Computed values

* BiNaO$_{2}$ (P4mm, tetragonal): DFT-PBE unit-cell edge length a 4.152 Å, ρ$_{calc}$ 6.483 g/cm³, mean nearest-neighbour distance 2.251 Å, shortest Bi–X distance (X any atom) 2.241 Å
* AlAsInP (R3m, rhombohedral), (10-10) biaxial strain, ε = -1%: DFT-PBEsol unit-cell edge length a 4.088 Å, c 19.89 Å, ρ$_{calc}$ 4.324 g/cm³, mean nearest-neighbour distance 2.457 Å, shortest As–neighbor distance in the first coordination shell 2.430 Å, maximum distance from As to its first-shell neighbors 2.560 Å
* Ge$_{3}$Sn (P6$_{3}$mc, hexagonal): DFT-PBE unit-cell edge length a 4.229 Å, c 13.89 Å, ρ$_{calc}$ 5.195 g/cm³, mean nearest-neighbour distance 2.540 Å
* MoReS4 (P-6m2): rev-vdW-DF2 unit-cell edge length a 3.175 Å, c 12.15 Å, ρ$_{calc}$ 6.426 g/cm³, mean nearest-neighbour distance 2.408 Å
* Pt2Ni2GeSi3 (Pm), -2% biaxial strain in the (100) plane: DFT-PBE unit-cell edge length a 5.567 Å, b lattice parameter 3.432 Å, c 5.824 Å, ρ$_{calc}$ 9.917 g/cm³, mean nearest-neighbour distance 2.333 Å, shortest Pt–neighbor distance in the first coordination shell 2.384 Å
* Ba$_{2}$InTaO$_{6}$ (barium indium tantalate) (P4/mmm, tetragonal), (110) biaxial strain, ε = -0.5%: DFT-PBEsol unit-cell edge length a 4.109 Å, c 8.375 Å, ρ$_{calc}$ 7.826 g/cm³, mean nearest-neighbour distance 2.170 Å, shortest Ba–neighbor distance in the first coordination shell 2.817 Å, maximum distance from Ba to its first-shell neighbors 3.054 Å
* Ga2Al3P5 (I-4m2), at 1.5 GPa: DFT-PBE unit-cell edge length a 3.873 Å, c 27.32 Å, ρ$_{calc}$ 3.041 g/cm³, mean nearest-neighbour distance 2.368 Å, shortest Al–neighbor distance in the first coordination shell 2.367 Å, maximum distance from Al to its first-shell neighbors 2.370 Å
* InGaSSe (Pm), +0.75% uniaxial strain along [100]: PBE+D3(BJ) unit-cell edge length a 6.659 Å, b lattice parameter 3.812 Å, c 16.01 Å, ρ$_{calc}$ 4.829 g/cm³, mean nearest-neighbour distance 2.488 Å, shortest Se–neighbor distance in the first coordination shell 2.490 Å
* KLaO$_{6}$Ru$_{2}$ (I-42m, tetragonal), (001) biaxial strain, ε = +1.5%: DFT-r2SCAN unit-cell edge length a 5.598 Å, c 7.896 Å, ρ$_{calc}$ 6.391 g/cm³, mean nearest-neighbour distance 2.108 Å, shortest Ru–neighbor distance in the first coordination shell 1.974 Å, maximum distance from Ru to its first-shell neighbors 2.012 Å
* Ge$_{8}$Mo$_{2}$NbW (Pmmm, orthorhombic): DFT-PBEsol unit-cell edge length a 3.311 Å, b lattice parameter 6.635 Å, c 8.259 Å, ρ$_{calc}$ 9.606 g/cm³, mean nearest-neighbour distance 2.685 Å, shortest Mo–neighbor distance in the first coordination shell 2.690 Å
* RbLi4La (P6/mmm), -2% uniaxial strain along [0001]: DFT-PBEsol unit-cell edge length a 5.241 Å, c 8.680 Å, ρ$_{calc}$ 2.028 g/cm³, mean nearest-neighbour distance 3.271 Å, shortest La–neighbor distance in the first coordination shell 3.393 Å, maximum distance from La to its first-shell neighbors 3.393 Å
* Co$_{2}$GeLaSi (I4mm, tetragonal), (110) biaxial strain, ε = -1.5%: DFT-PBE unit-cell edge length a 4.012 Å, c 10.18 Å, ρ$_{calc}$ 7.247 g/cm³, mean nearest-neighbour distance 2.461 Å, shortest Ge–neighbor distance in the first coordination shell 2.364 Å, maximum distance from Ge to its first-shell neighbors 2.364 Å
* BiI$_{3}$ (bismuth iodide) (P-3, trigonal), (0001) biaxial strain, ε = +3.6%: PBE+D3(BJ) unit-cell edge length a 7.779 Å, c 21.94 Å, ρ$_{calc}$ 5.109 g/cm³, mean nearest-neighbour distance 3.101 Å, shortest Bi–neighbor distance in the first coordination shell 3.099 Å, maximum distance from Bi to its first-shell neighbors 3.122 Å; vs experiment: unstrained BiI3 (P-3): a = 7.498, c = 20.676 Å (diffraction); unstrained BiI3 (R-3): density = 5.64 g/cm³ (printed as specific gravity)
* CdHgSSe (R3m): DFT-PBEsol unit-cell edge length a 4.237 Å, c 20.72 Å, ρ$_{calc}$ 6.557 g/cm³, mean nearest-neighbour distance 2.561 Å, shortest Hg–neighbor distance in the first coordination shell 2.571 Å, maximum distance from Hg to its first-shell neighbors 2.659 Å
* Ag2PdP2O7 (C2/c), +2% biaxial strain in the (010) plane: DFT-PBE unit-cell edge length a 16.82 Å, b lattice parameter 5.507 Å, c 8.796 Å, ρ$_{calc}$ 4.714 g/cm³, mean nearest-neighbour distance 1.711 Å, shortest O–neighbor distance in the first coordination shell 1.514 Å; vs experiment: Ag2PdP2O7 (C2/c): a = 15.739, b = 5.718, c = 8.187 Å (single crystal, 293 K, single-crystal X-ray diffraction, on the paper's own axes)
* monoclinic C$_{5}$Nb$_{6}$, (001) biaxial strain, ε = -1.2%: DFT-PBEsol unit-cell edge length a 5.376 Å, b lattice parameter 9.290 Å, c 5.464 Å, ρ$_{calc}$ 7.963 g/cm³, mean nearest-neighbour distance 2.128 Å, shortest C–neighbor distance in the first coordination shell 2.103 Å; vs experiment: C5Nb6 (C2/m): a = 5.447, b = 9.435, c = 5.447 Å (diffraction, on the paper's own axes)